Computed values

compound; space group; case; theory; remark; result; measured
CdSn4S5; I4/mmm; -; PBEsol; -; volume per atom 23.1 Å3/atom; -
Cd3Y; No. 225; -; rev-vdW-DF2; -; bulk modulus B_0 60 GPa; -
rock-salt HfN; No. 225; -; PBE; -; volume per atom 11.7 Å3/atom; volume = 11.53 Å³/atom (diffraction)
Cd2MgSe6Zn3; No. 157; +1.2% uniaxial strain along [1-100]; PBE+U; -; reciprocal of the direction-averaged inverse hole effective mass 0.361 m₀; -
C15 Zn2Zr; No. 227; at 7.5 GPa; PBEsol; -; volume per atom 15.2 Å3/atom; Zn2Zr (Fd-3m) at ambient pressure: volume = 16.86 Å³/atom (diffraction)
SiWZr; No. 156; -; PBE; doubtful; ρλ product along [001] 26.65 10⁻¹⁶ Ω m²; -
MoS4Se4W3; No. 6; +1.5% uniaxial strain along [010]; PBE+D3(BJ); -; "reciprocal of the direction-averaged inverse hole effective mass 0.751 m₀; strain-induced change in total energy 2.537 meV per atom; uniaxial stress (tension positive) 2.957 GPa"; -
Al2BiLuO6; No. 155; -; PBE; -; ΔH_f -2.67 eV/atom; -
F6KNaZn2; No. 225; +3% uniaxial strain along [001]; revPBE+D3(BJ); -; calculated direct gap E_g,dir 3.578 eV; -
cubic Br3CsPb; -; +2.25% shear strain between [001] and [110]; PBE+SOC; -; "reciprocal of the direction-averaged inverse hole effective mass 0.118 m₀; strain-induced change in total energy 0.281 meV per atom; shear stress 0.092 GPa"; unstrained Br3CsPb (Pnma): hole mass = 0.24 m_e (single crystal, angle-resolved photoelectron spectroscopy)
antifluorite Na2Te; -; -; MS2; -; volume per atom 31.8 Å3/atom; volume = 32.60 Å³/atom (diffraction)
Ga2In4SSe5; -; isolated sheet; PBE0@PBE; -; calculated E_g 3.18 eV; -
NaSbTe2; No. 166; -; PW91; -; calculated E_g 0.74 eV; NaSbTe2 (alloy, Fm-3m): band gap = 0.47 eV
GeO8Si2Sn; No. 6; -0.75% biaxial strain in the (100) plane; PBEsol; -; calculated E_g 2.38 eV; -
BiSbSTe2; R3m; -; LDA; -; "reciprocal of the direction-averaged inverse hole effective mass 0.195 m₀; Hill shear modulus 31.13 GPa; VRH Young's modulus 78.81 GPa; elastic stiffness c11 99.37 GPa; elastic stiffness c12 30.90 GPa"; -
Ba4CaCr5O15; No. 83; -; r2SCAN; -; highest spin magnetic moment among all atomic sites 2.430 Bohr magnetons; -